First-principles data

compound & space group & case & functional & mean atomic volume [Å³ per atom] & measured \\
\hline
NbIr₃ & Pm3̄m & +2% uniaxial deformation along [111] & HSE06 & 14.8 & unstrained NbIr3 (Pm-3m): volume = 14.75 Å³/atom (diffraction) \\
Sn8S3Se4Te & R3m & - & r²SCAN & 27.4 & - \\
Ti₂CSb & R3̄m & - & LDA & 14.5 & - \\
BaSrZnSeO₆ & F4̄3m & - & HSE06 & 12.1 & - \\
BaCuSi2 & R-3m & - & r²SCAN & 21.5 & - \\
Mo₃S₅Te & Cm & - & HSE06+D3(BJ) & 17.7 & - \\
zinc-blende mercury telluride & - & biaxially strained by -1.2% in the (001) plane & PET-MAD-S 1.6+D3(BJ) (machine-learned potential) & 34.7 & unstrained HgTe (F-43m): volume = 34.01 Å³/atom (diffraction) \\
Al₅Si & Cmmm & - & r²SCAN+D3(BJ) & 15.2 & - \\
zinc oxide & P3m1 & - & CHGNet 0.3.0+D3(BJ) (machine-learned potential) & 12.1 & ZnO (P63mc): volume = 11.90 Å³/atom (293 K, diffraction) \\
HfPdGeSi & Pmn2₁ & - & r²SCAN & 17.3 & - \\
CdZnAlIn₃O₈ & R3m & - & PBEsol & 12.4 & - \\
Ga2Al2PSb3 & Cm & - & HSE06 & 26.7 & - \\
Cd3STe2 & Imm2 & - & BEEF-vdW & 33.4 & - \\
MnPd₂Pb & Fm3̄m & biaxially strained by +2.4% in the (001) plane & HSE06 & 17.7 & - \\
Ta₃Nb₄ & I4/mmm & biaxially strained by -0.75% in the (110) plane & r²SCAN+D3(BJ) & 17.6 & - \\
CaMgIn & P4/nmm & at 3 GPa & PBEsol & 25.3 & - \\
W₃VSi₂C₆ & P3m1 & - & HSE06 & 11.6 & - \\
RbScC₂O₆ & R3̄ & - & r²SCAN+D3(BJ) & 13.3 & - \\
Cd₂Hg₂ZnS₅ & I4̄m2 & biaxially strained by -1% in the (001) plane & PET-OMat-S (machine-learned potential) & 25.0 & - \\
rock-salt strontium oxide & - & biaxially strained by +1.6% in the (001) plane & r²SCAN & 17.6 & unstrained SrO (Fm-3m): volume = 17.19 Å³/atom (298 K, diffraction) \\
Te₂O₃F₂ & P1̄ & biaxially strained by +1% in the (001) plane & rVV10 & 14.8 & - \\
CaZrTi₂O₇ & C2 & - & MACE-MPA-0 (machine-learned potential) & 14.6 & - \\
YBi₃Se₄F₄ & P3m1 & - & r²SCAN+D3(BJ) & 21.5 & - \\
TiAgZnCd & P4mm & - & PET-OMAD-S (machine-learned potential) & 16.5 & - \\
CuTlSe2 & I-42d & - & HSE06 & 25.8 & volume = 24.81 Å³/atom (diffraction) \\
BaAgInSn₂ & Imm2 & - & r²SCAN & 28.8 & - \\
Pt2NiAl3 & R3m & +0.5% biaxial strain in the (11-20) plane & HSE06 & 16.5 & - \\
BC8 silicon & - & biaxially strained by -3% in the (001) plane & PBEsol & 17.2 & unstrained Si (Ia-3): volume = 18.26 Å³/atom (diffraction) \\
YPt2Au3 & Imm2 & - & HSE06 & 18.6 & - \\
CaC2-type barium peroxide & - & +1.5% uniaxial deformation along [110] & PBEsol+D3(BJ) & 16.0 & unstrained BaO2 (I4/mmm): volume = 16.33 Å³/atom (diffraction) \\
Cs3AuI2 & Immm & - & r²SCAN+SOC & 55.5 & - \\
PbAs₂Te₄ & R3̄m & - & rVV10 & 31.2 & - \\